When a two-dimensional crystal of Hf1 S1 Se1 (-1% equibiaxial in-plane strain) is calculated with HSE06@PBE, the electron affinity (EA) is 4.6 eV.

When B2 CoTi in Pm-3m is calculated with PBEsol, the net magnetic moment μ is 0.4 Bohr magnetons per atom.

When In1 O6 Sc3 in No. 6 (at 8 GPa) is calculated with rev-vdW-DF2, the effective mass of electrons is 0.55 m_0.

In experiments on unstrained C2 Pd1 Rb2 (P-3m1), the volume is 26.30 Å³/atom (diffraction). When C2 Pd1 Rb2 in No. 164 ((0001) biaxial strain, ε = -0.75%) is calculated with PET-MAD-S 1.6+D3(BJ) (machine-learned potential), the mean atomic volume is 25 Å^3/atom.